alpha-quartz SiO2 (P3121), (0001) surface, 11.0 Å film / GGA-PBE / mean NN distance 1.603 Å / film thickness (nucleus to nucleus) 10.27 Å / shortest interatomic contact 1.527 Å
α-tin(II) selenide (Pnma), atomically thin sheet, 4-layer-thick film / optB88-vdW / ionization potential (IP) 4.72 eV; vs measured: SnSe (orthorhombic (GeS-type, Pnma)): ionisation energy = 4.92 eV ((100) face, XPS secondary cut-off)
Ca2SrF6 (P-3m1), (10-10) surface plane, 6.8 Å thick film / GGA-PBEsol / surface formation energy 0.69 J/m2
Sb2Se3 (Pnma), sheet, 2 layers / PBE+D3(BJ) / mean NN distance 2.672 Å / vertical distance between the top and bottom atoms 11.22 Å / mean interlayer spacing ⟨d⟩ 5.963 Å
monoclinic CoGe (C2/m), (100) surface, 5.8 Å film / PET-OMat-S (machine-learned potential) / surface formation energy 1.66 J/m2
SnSiO4 (I-4), (1 0 0) surface plane, 13.1 Å thick film / HSEsol / electron affinity 5.14 eV
α-germanium(IV) nitride, point defect N_i^×, 28-site supercell / PW91 / net μ_spin per cell 1 Bohr magnetons / largest on-site spin moment 0.473 Bohr magnetons
CaAl2CGe (P3m1), neutral Ca vacancy, 30-atom cell / GGA-PBE / DOS within ~0.4 eV of EF 0.175 states/eV per atom
TaSbO5 (Pm), point defect W_Sb, substituted fraction x = 1/4 / GGA-PBE / unit cell dimension a 3.905 Å / b lattice parameter 3.879 Å / c-axis lattice parameter 6.887 Å / mean distance between the dopant and its 6 nearest neighbours 1.957 Å / ΔV_atom/V_atom 1.036 %
Al2InScO6 (R3) / GGA-PBEsol / elastic-constant Debye temperature TD 673.3 K
Ga2Zr3 (P4/mbm), (1 0 0) surface plane, 3.6 Å thick film / LDA (remark: doubtful: it includes the strain energy of another functional's geometry) / surface formation energy 2.32 J/m2
defect chalcopyrite zinc gallium selenide / r²SCAN / εs 9.8